DFT results

spinel MgGa2O4 (Fd-3m), +4.5% biaxial strain in the (001) plane / DFT-LDA / ρ 5.170 g/cm^3 / average nearest-neighbour interatomic distance 1.952 Å / shortest center-to-vertex distance in the Mg coordination polyhedron 1.987 Å / longest Mg bond length in the first coordination shell 1.987 Å / ε$_{zz}$ (z normal to the (001) plane) -5.735 % [measured: unstrained MgGa2O4 (spinel, Fd-3m): density = 5.298 g/cm³ (X-ray density)]
Hf3TiO8 (I-42m) / HSE / calculated lowest direct bandgap 5.207 eV
27R-SiC, +1.2% equibiaxial strain in (0001) / GGA-PBEsol / effective mass of electrons 0.39 m_e [measured: unstrained SiC (phase not stated): electron mass = 0.6 m_e (mean value)]
cubic NaSbF$_{6}$ (Fm$\bar{3}$m) / GGA-PBEsol / ρ 2.919 g/cm^3 / average nearest-neighbour interatomic distance 1.952 Å / cell length a 8.382 Å / mean distance between the antimony site and the 6 closest atoms 1.904 Å [measured: a = 8.184 Å (NaSbF6 type, cubic)]
C54 NbSi$_{2}$ (Fddd) / r²SCAN / density of states at the Fermi level 0.276 states/eV per atom
Sn (P4/nmm), -1% uniaxial strain along [001] / LAK / mean density of states in a window of roughly ±0.4 eV centred on E$_{F}$ 0.576 states/eV per atom / Γ-point frequency of the computational cell's topmost phonon branch 92.16 1/cm / uniaxial stress (tension positive) -1.107 GPa
tetragonal TiPbO$_{3}$ (P4mm), +3% equibiaxial strain in (001) / GGA-PBEsol (remark: doubtful) / c lattice constant 3.972 Å / ρ 7.953 g/cm^3 / ε$_{zz}$ (z normal to the (001) plane) -5.222 % [measured: unstrained TiPbO3 (P4mm): density = 7.9 g/cm³ (single crystal); unstrained TiPbO3 (tetragonal perovskite, P4mm): a = 3.895, c = 4.146 Å (298 K)]
monoclinic Sc$_{2}$Cu$_{2}$S$_{3}$Se (C2), uniaxial strain ε = -3% along [100] / CHGNet 0.3.0 (machine-learned potential) (remark: doubtful: it relaxed to a cell whose proportions differ from the given one's by over 8%) / average volume per atom 21.4 Å3/atom
tetragonal TaNbC$_{2}$ (P4/mmm) / GGA-PBE / average volume per atom 11.2 Å3/atom
tetragonal Rb$_{4}$HCl$_{3}$ (I4/mmm) / PET-OMat-S (machine-learned potential) / G$_{VRH}$ 7.73 GPa / VRH Young's modulus 19.39 GPa / Γ-point frequency of the computational cell's topmost phonon branch 508.4 1/cm / energy relative to the P4/mmm ordering 0.276 meV atom⁻¹ / polycrystalline Poisson's ratio ν (Hill average) 0.253 / polycrystalline longitudinal elastic wave velocity v$_{l}$ 3.004 km s⁻¹
wurtzite GaSb (P6$_{3}$mc) / HSE / calculated lowest direct bandgap 0.270 eV [measured: GaSb (P63mc): band gap = 0.84 eV (nanostructure, monochromated valence EELS onset)]
trigonal Mg$_{2}$AsCl (P3m1), +2.4% equibiaxial strain in (0001) / r2SCAN+D3(BJ) (remark: without LO-TO splitting) / highest optical phonon frequency at Γ 346 1/cm
W3VS7Se (P3m1), +2% biaxial strain in the (0001) plane, other dimensions held / PBE+D3(BJ) / average nearest-neighbour interatomic distance 2.417 Å / shortest center-to-vertex distance in the Se coordination polyhedron 2.537 Å / longest Se bond length in the first coordination shell 2.537 Å
Au2CuInSn4 (P2/m), +1.5% uniaxial strain along [100] / r²SCAN / longest In bond length in the first coordination shell 3.216 Å / average strain perpendicular to the loading direction -0.518 %
wurtzite ZnSe (P6$_{3}$mc), -0.75% equibiaxial strain in (0001) / PET-MAD-S 1.6 (machine-learned potential) / average volume per atom 22.5 Å3/atom [measured: unstrained ZnSe (P63mc): volume = 22.39 Å³/atom (diffraction)]
Ge2SSe3 (C2) / GGA-PBE / average volume per atom 28.6 Å3/atom
orthorhombic MoW$_{3}$C$_{4}$ (Imm2), uniaxial strain ε = +0.75% along [100] / GGA-PBEsol / average volume per atom 10.3 Å3/atom
hexagonal Si$_{2}$GeC (P6$_{3}$mc), +3% equibiaxial strain in (0001) / GFN1-xTB (tight binding) / density of states at the Fermi level 0.046 states/eV per atom / elastic strain energy 19.35 meV atom⁻¹ / average in-plane normal stress (+ tensile, − compressive) 5.919 GPa
trigonal Zn$_{4}$MgO$_{5}$ (P3m1), -1% equibiaxial strain in (0001) / MACE-MPA-0 (machine-learned potential) / elastic strain energy 1.680 meV atom⁻¹ / average in-plane normal stress (+ tensile, − compressive) -2.204 GPa
Cu2HgSiO4 (P-3m1) / SevenNet-l3i5 (machine-learned potential) / lowest optical-branch frequency at the BZ center (negative for an imaginary mode) 26.73 1/cm
MoTe$_{2}$, freestanding sheet, under an in-plane biaxial strain of -0.5% / DFT-LDA / lowest optical-branch frequency at the BZ center (negative for an imaginary mode) 119.7 1/cm
cubic AlTi$_{2}$O$_{4}$ (Fd$\bar{3}$m), at a pressure of 9 GPa / GGA-PBEsol / average volume per atom 9.7 Å3/atom
tetragonal Sn$_{2}$Zn$_{2}$Ba (P4/nmm), (001) in-plane biaxial strain of +2%, no out-of-plane cell relaxation / GGA-PBEsol (remark: doubtful) / mean density of states in a window of roughly ±0.2 eV centred on E$_{F}$ 0.324 states/eV per atom
WMo2S6, sheet / DFT-LDA / E$_{vac}$ − E$_{VBM}$ 6.13 eV
orthorhombic CoReP (Pnma), sheared by +3.38% between the [010] and [100] axes / GGA-PBE / average nearest-neighbour interatomic distance 2.223 Å / shortest center-to-vertex distance in the P coordination polyhedron 2.167 Å / longest P bond length in the first coordination shell 2.710 Å
Ta2WMoP4 (P3m1) / GGA-PBEsol / average volume per atom 14.9 Å3/atom
monoclinic Zn$_{2}$CdMgTe$_{4}$ (Cm) / DFT-LDA / effective mass of electrons 0.08 m_e
orthorhombic CoFeB$_{2}$ (Pmc2$_{1}$) / WC / mean density of states in a window of roughly ±0.2 eV centred on E$_{F}$ 0.580 states/eV per atom / spin polarisation near the Fermi level -61.62 % / maximum local spin moment 0.980 Bohr magnetons
rhombohedral Ga$_{3}$In$_{4}$P$_{5}$As$_{2}$ (R3m) / PET-OMAD-S (machine-learned potential) / lowest optical-branch frequency at the BZ center (negative for an imaginary mode) 31.01 1/cm
hexagonal Ag$_{2}$Mg (P6$_{3}$/mmc) / PET-OMAD-S (machine-learned potential) / energy difference ΔE with respect to the C2/m phase 22.15 meV atom⁻¹
rhombohedral Al$_{5}$Ir (R$\bar{3}$c), -1.6% equibiaxial strain in (0001) / GGA-PBEsol / mean density of states in a window of roughly ±0.4 eV centred on E$_{F}$ 0.382 states/eV per atom / elastic strain energy 6.627 meV atom⁻¹ / average in-plane normal stress (+ tensile, − compressive) -4.641 GPa
trigonal Al$_{3}$P$_{2}$As (P3m1) / r2SCAN+rVV10 / lowest optical-branch frequency at the BZ center (negative for an imaginary mode) 82.46 1/cm